DFT results

LiCu2Si (Fm-3m) (compare: elements) was studied in DFT (LDA), where its volume in LDA equals 11.04 Å³ per atom and its formation energy in LDA equals -0.275 eV per atom. Measurements on LiCu2Si (Fm-3m) find a volume of 12.04 Å³/atom (diffraction).

Within DFT (LDA), SrCu (P6_3/mmc) (compare: elements) is found to have a volume in LDA of 28.30 Å³ per atom and a formation energy in LDA of -0.074 eV per atom.

fluorite-type copper dialuminide (Fm-3m) (compare: mixture) was studied in DFT (LDA), where its volume in LDA equals 15.19 Å³ per atom and its formation energy in LDA equals -0.216 eV per atom. When CuAl2 (I4/mcm) is measured, the volume is 14.96 Å³/atom (diffraction). When CuAl2 (θ, I4/mcm) is measured, the formation enthalpy is -40.2 kJ/mol, or -0.139 eV/atom.

half-Heusler YNiBi (F-43m) (compare: mixture) was studied in DFT (LDA), where its volume in LDA equals 21.10 Å³ per atom and its formation energy in LDA equals -0.777 eV per atom.

Ru3RhB6 (P-6m2) (compare: mixture) was studied in DFT (LDA), where its volume in LDA equals 9.12 Å³ per atom and its formation energy in LDA equals -0.320 eV per atom.

NdTbO3 (P3m1) (compare: mixture) was studied in DFT (LDA) (remark: 4f levels left out), where its volume in LDA equals 13.92 Å³ per atom and its formation energy in LDA equals -3.742 eV per atom.

Within DFT (LDA), potassium tetraperoxotantalate (I-42m) (compare: mixture) is found to have a volume in LDA of 13.78 Å³ per atom and a formation energy in LDA of -1.721 eV per atom.

Within DFT (LDA), Zr8P7 (Fm-3m) (compare: mixture) is found to have a volume in LDA of 18.40 Å³ per atom and a formation energy in LDA of -1.359 eV per atom.

AlGeO(BO3) (Pnma) (compare: mixture) was studied in DFT (LDA), where its volume in LDA equals 10.60 Å³ per atom and its formation energy in LDA equals -2.615 eV per atom.

anti-CdI2-type dititanium oxide (compare: structure) was studied in DFT (LDA), where its volume in LDA equals 11.57 Å³ per atom and its formation energy in LDA equals -2.090 eV per atom.

Within DFT (LDA), Li2Cd2Al (R-3m) (compare: elements) is found to have a volume in LDA of 16.59 Å³ per atom and a formation energy in LDA of -0.232 eV per atom.

Li5Mg3Pd5Ge5 (R3m) (compare: mixture) was studied in DFT (LDA), where its volume in LDA equals 14.80 Å³ per atom and its formation energy in LDA equals -0.567 eV per atom.

Within DFT (LDA), YbMg(CO3)2 (R-3) (compare: mixture) is found to have a volume in LDA of 10.21 Å³ per atom and a formation energy in LDA of -2.414 eV per atom.

RbKSn4 (F-43m) (compare: mixture) was studied in DFT (LDA), where its volume in LDA equals 29.62 Å³ per atom and its formation energy in LDA equals -0.239 eV per atom.

Within DFT (LDA), ZnAl2 (Pnma) (compare: mixture) is found to have a volume in LDA of 15.17 Å³ per atom and a formation energy in LDA of 0.028 eV per atom.

Within DFT (LDA), kagome metal potassium vanadium antimonide (compare: mixture) is found to have a volume in LDA of 24.21 Å³ per atom, a formation energy in LDA of -0.245 eV per atom and a largest moment on an atom in LDA of 0.00 μB.